Zr2HfSe6 [P-3m1, #164] by DFT (PBE) -> cell volume per atom 24 Å3/atom
La2Ni7 [R-3m], +1% biaxial strain in the (0001) plane by PET-MAD-S 1.6 (machine-learned potential) -> cell volume per atom 15 Å3/atom; vs experiment: unstrained La2Ni7 (P63/mmc): volume = 15.21 Å³/atom (diffraction)
Ga2AlP3 [P3m1, #156], uniaxially strained by -2.4% along [1-100] by DFT (PBE) -> cell volume per atom 21 Å3/atom
ordered Ge0.5Si0.5O2 [C2, #5], uniaxially strained by +1.2% along [100] by DFT (PBE) -> cell volume per atom 16 Å3/atom